Computed values

| crystal | space group | method | average volume per atom [Å3/atom] | lab value |
|---|---|---|---|---|
| ZrSiTe | P4/nmm | PET-OMAD-S (machine-learned potential) | 20.8 | volume 21.66 Å³/atom (295 K, diffraction) |